Calculated properties

DFT (r2SCAN) run on La2Pt4GeSi3 [#115] finished: unscreened Drude plasma frequency ħω_p = 4.54 eV, minimum unscreened plasma energy over polarizations = 2.14 eV, ħω of the lowest plasmon = 15.87 eV, plasmonic FOM (−Re ε/Im ε) at 633 nm = 0.24, solar absorptance α_s (opaque) = 43 %, light transmittance τ_v of a 10 nm layer = 39 %
DFT (r2SCAN) run on Y2IrAu3Ga4 [#115] finished: unscreened Drude plasma frequency ħω_p = 4.65 eV, minimum unscreened plasma energy over polarizations = 4.55 eV, ħω of the lowest plasmon = 14.20 eV, plasmonic FOM (−Re ε/Im ε) at 633 nm = 0.22, solar absorptance α_s (opaque) = 40 %, light transmittance τ_v of a 10 nm layer = 29 %
DFT (r2SCAN) run on Ag4AuZn4 [I4/mmm] finished: unscreened Drude plasma frequency ħω_p = 8.46 eV, minimum unscreened plasma energy over polarizations = 8.31 eV, plasmonic FOM (−Re ε/Im ε) at 633 nm = 1.3, solar absorptance α_s (opaque) = 17 %, light transmittance τ_v of a 10 nm layer = 29 %, hyperbolic window width = 0.00 eV
DFT (r2SCAN) run on Sr3In2Sn4 [#12] finished: unscreened Drude plasma frequency ħω_p = 1.64 eV, minimum unscreened plasma energy over polarizations = 0.84 eV, ħω of the lowest plasmon = 11.62 eV, solar absorptance α_s (opaque) = 48 %, light transmittance τ_v of a 10 nm layer = 18 %, hyperbolic window width = 0.00 eV
DFT (r2SCAN) run on Ti2Au8Al [#71] finished: unscreened Drude plasma frequency ħω_p = 3.56 eV, minimum unscreened plasma energy over polarizations = 2.23 eV, ħω of the lowest plasmon = 11.19 eV, solar absorptance α_s (opaque) = 42 %, light transmittance τ_v of a 10 nm layer = 23 %, hyperbolic window width = 0.00 eV
DFT (r2SCAN) run on MgTi2Pt2CuZn2 [#115] finished: unscreened Drude plasma frequency ħω_p = 2.75 eV, minimum unscreened plasma energy over polarizations = 2.70 eV, ħω of the lowest plasmon = 14.21 eV, solar absorptance α_s (opaque) = 48 %, light transmittance τ_v of a 10 nm layer = 19 %, hyperbolic window width = 0.00 eV
DFT (r2SCAN) run on Ba3Ca2Au4 [C2/m] finished: unscreened Drude plasma frequency ħω_p = 2.31 eV, minimum unscreened plasma energy over polarizations = 2.03 eV, ħω of the lowest plasmon = 2.77 eV, spectral width of the transmission window above the plasmon = 0.00 eV, plasmonic FOM (−Re ε/Im ε) at 633 nm = 1.1, solar absorptance α_s (opaque) = 40 %
DFT (r2SCAN) run on ZrTi2ZnC [#123] finished: unscreened Drude plasma frequency ħω_p = 2.25 eV, ħω of the lowest plasmon = 9.41 eV, solar absorptance α_s (opaque) = 50 %, light transmittance τ_v of a 10 nm layer = 20 %, average interband ε₂ between 800 and 2500 nm = 19
DFT (r2SCAN) run on BaYCo4P4 [#123] finished: unscreened Drude plasma frequency ħω_p = 3.73 eV, minimum unscreened plasma energy over polarizations = 2.31 eV, ħω of the lowest plasmon = 17.63 eV, solar absorptance α_s (opaque) = 49 %, light transmittance τ_v of a 10 nm layer = 36 %, hyperbolic window width = 0.00 eV
DFT (r2SCAN) run on YIr2 [#194] finished: unscreened Drude plasma frequency ħω_p = 1.79 eV, minimum unscreened plasma energy over polarizations = 1.51 eV, ħω of the lowest plasmon = 10.26 eV, plasmonic FOM (−Re ε/Im ε) at 633 nm = 0.01, solar absorptance α_s (opaque) = 37 %, light transmittance τ_v of a 10 nm layer = 15 %
r2SCAN+rVV10 run on platinum ditelluride [#186] finished: unscreened Drude plasma frequency ħω_p = 2.30 eV, ħω of the lowest plasmon = 18.71 eV, solar absorptance α_s (opaque) = 46 %, light transmittance τ_v of a 10 nm layer = 21 %, hyperbolic window width = 0.00 eV, average interband ε₂ between 800 and 2500 nm = 24; vs observed: PtTe2 (P-3m1): plasma energy 3.43 eV (in the basal plane, at 10 K, from infrared reflectivity, on a single crystal)
DFT (r2SCAN) run on VRh2Ir [#63] finished: unscreened Drude plasma frequency ħω_p = 5.06 eV, minimum unscreened plasma energy over polarizations = 4.81 eV, ħω of the lowest plasmon = 9.47 eV, solar absorptance α_s (opaque) = 32 %, light transmittance τ_v of a 10 nm layer = 5 %, hyperbolic window width = 0.00 eV
DFT (r2SCAN) run on MoRh2Pd [#59] finished: unscreened Drude plasma frequency ħω_p = 3.95 eV, minimum unscreened plasma energy over polarizations = 3.08 eV, ħω of the lowest plasmon = 9.72 eV, solar absorptance α_s (opaque) = 33 %, light transmittance τ_v of a 10 nm layer = 7 %, hyperbolic window width = 0.00 eV
DFT (r2SCAN) run on Rh4BiSb12 [#204] finished: unscreened Drude plasma frequency ħω_p = 3.21 eV, ħω of the lowest plasmon = 16.17 eV, solar absorptance α_s (opaque) = 46 %, light transmittance τ_v of a 10 nm layer = 15 %, average interband ε₂ between 800 and 2500 nm = 21
DFT (r2SCAN) run on SrPtSn4 [#63] finished: unscreened Drude plasma frequency ħω_p = 4.49 eV, minimum unscreened plasma energy over polarizations = 4.11 eV, ħω of the lowest plasmon = 13.49 eV, plasmonic FOM (−Re ε/Im ε) at 633 nm = 0.51, solar absorptance α_s (opaque) = 32 %, light transmittance τ_v of a 10 nm layer = 21 %
DFT (r2SCAN) run on Ir2CrAl [I4/mmm] finished: unscreened Drude plasma frequency ħω_p = 3.05 eV, ħω of the lowest plasmon = 21.38 eV, solar absorptance α_s (opaque) = 43 %, light transmittance τ_v of a 10 nm layer = 14 %, average interband ε₂ between 800 and 2500 nm = 25
DFT (r2SCAN) run on CaZnAl [#166] finished: unscreened Drude plasma frequency ħω_p = 3.80 eV, minimum unscreened plasma energy over polarizations = 3.34 eV, ħω of the lowest plasmon = 12.58 eV, plasmonic FOM (−Re ε/Im ε) at 633 nm = 0.86, solar absorptance α_s (opaque) = 30 %, light transmittance τ_v of a 10 nm layer = 30 %
DFT (r2SCAN) run on Y3MgO [#221] finished: unscreened Drude plasma frequency ħω_p = 3.01 eV, ħω of the lowest plasmon = 8.84 eV, solar absorptance α_s (opaque) = 49 %, light transmittance τ_v of a 10 nm layer = 24 %, average interband ε₂ between 800 and 2500 nm = 22
DFT (r2SCAN) run on Sc2MgTi [#123] finished: unscreened Drude plasma frequency ħω_p = 1.92 eV, minimum unscreened plasma energy over polarizations = 1.52 eV, ħω of the lowest plasmon = 5.26 eV, plasmonic FOM (−Re ε/Im ε) at 633 nm = 0.20, solar absorptance α_s (opaque) = 42 %, light transmittance τ_v of a 10 nm layer = 26 %
DFT (r2SCAN) run on Nb2VRu [P4/mmm] finished: unscreened Drude plasma frequency ħω_p = 5.43 eV, minimum unscreened plasma energy over polarizations = 5.18 eV, ħω of the lowest plasmon = 10.81 eV, plasmonic FOM (−Re ε/Im ε) at 633 nm = 0.18, solar absorptance α_s (opaque) = 34 %, light transmittance τ_v of a 10 nm layer = 13 %
DFT (r2SCAN) run on hcp Ir [P63/mmc] finished: unscreened Drude plasma frequency ħω_p = 9.51 eV, plasmonic FOM (−Re ε/Im ε) at 633 nm = 0.24, solar absorptance α_s (opaque) = 25 %, light transmittance τ_v of a 10 nm layer = 11 %, average interband ε₂ between 800 and 2500 nm = 41
r2SCAN+rVV10 run on La6PSe5 [#12] finished: unscreened Drude plasma frequency ħω_p = 4.06 eV, minimum unscreened plasma energy over polarizations = 3.79 eV, ħω of the lowest plasmon = 1.93 eV, spectral width of the transmission window above the plasmon = 0.00 eV, solar absorptance α_s (opaque) = 48 %, light transmittance τ_v of a 10 nm layer = 77 %
DFT (r2SCAN) run on Sc3Ag4Zn4 [#71] finished: unscreened Drude plasma frequency ħω_p = 4.05 eV, minimum unscreened plasma energy over polarizations = 2.68 eV, ħω of the lowest plasmon = 11.47 eV, plasmonic FOM (−Re ε/Im ε) at 633 nm = 0.79, solar absorptance α_s (opaque) = 35 %, light transmittance τ_v of a 10 nm layer = 38 %
DFT (r2SCAN) run on Ba3Pd7B2 [#166] finished: unscreened Drude plasma frequency ħω_p = 2.54 eV, minimum unscreened plasma energy over polarizations = 2.19 eV, ħω of the lowest plasmon = 15.81 eV, solar absorptance α_s (opaque) = 50 %, light transmittance τ_v of a 10 nm layer = 31 %, hyperbolic window width = 0.00 eV
DFT (r2SCAN) run on CaNi4Ga4 [P42/nmc] finished: unscreened Drude plasma frequency ħω_p = 4.27 eV, minimum unscreened plasma energy over polarizations = 4.00 eV, ħω of the lowest plasmon = 14.37 eV, plasmonic FOM (−Re ε/Im ε) at 633 nm = 0.35, solar absorptance α_s (opaque) = 40 %, light transmittance τ_v of a 10 nm layer = 34 %
r2SCAN+rVV10 run on Ba2AgSe3 [Cmcm] finished: unscreened Drude plasma frequency ħω_p = 1.49 eV, minimum unscreened plasma energy over polarizations = 1.01 eV, ħω of the lowest plasmon = 11.44 eV, solar absorptance α_s (opaque) = 74 %, light transmittance τ_v of a 10 nm layer = 94 %, hyperbolic window width = 0.00 eV
DFT (r2SCAN) run on BaMg9Ag3 [#12] finished: unscreened Drude plasma frequency ħω_p = 4.39 eV, minimum unscreened plasma energy over polarizations = 4.08 eV, ħω of the lowest plasmon = 9.49 eV, plasmonic FOM (−Re ε/Im ε) at 633 nm = 1.1, solar absorptance α_s (opaque) = 22 %, light transmittance τ_v of a 10 nm layer = 27 %
DFT (r2SCAN) run on Mg2In3Ga4 [#2] finished: unscreened Drude plasma frequency ħω_p = 6.19 eV, minimum unscreened plasma energy over polarizations = 5.03 eV, ħω of the lowest plasmon = 12.34 eV, plasmonic FOM (−Re ε/Im ε) at 633 nm = 1.0, solar absorptance α_s (opaque) = 18 %, light transmittance τ_v of a 10 nm layer = 11 %
DFT (r2SCAN) run on SrCuIn [#12] finished: unscreened Drude plasma frequency ħω_p = 4.06 eV, minimum unscreened plasma energy over polarizations = 2.82 eV, ħω of the lowest plasmon = 10.61 eV, plasmonic FOM (−Re ε/Im ε) at 633 nm = 0.84, solar absorptance α_s (opaque) = 37 %, light transmittance τ_v of a 10 nm layer = 39 %
DFT (r2SCAN) run on CaY4Au5 [P4/mmm] finished: unscreened Drude plasma frequency ħω_p = 4.91 eV, minimum unscreened plasma energy over polarizations = 4.25 eV, ħω of the lowest plasmon = 11.05 eV, plasmonic FOM (−Re ε/Im ε) at 633 nm = 0.90, solar absorptance α_s (opaque) = 36 %, light transmittance τ_v of a 10 nm layer = 58 %
DFT (r2SCAN) run on MgPt4Zn2Ge [#123] finished: unscreened Drude plasma frequency ħω_p = 6.57 eV, minimum unscreened plasma energy over polarizations = 6.04 eV, ħω of the lowest plasmon = 15.76 eV, plasmonic FOM (−Re ε/Im ε) at 633 nm = 0.23, solar absorptance α_s (opaque) = 38 %, light transmittance τ_v of a 10 nm layer = 33 %
DFT (r2SCAN) run on SrRhPdSb2 [#129] finished: unscreened Drude plasma frequency ħω_p = 4.58 eV, minimum unscreened plasma energy over polarizations = 3.42 eV, ħω of the lowest plasmon = 14.15 eV, plasmonic FOM (−Re ε/Im ε) at 633 nm = 0.90, solar absorptance α_s (opaque) = 41 %, light transmittance τ_v of a 10 nm layer = 55 %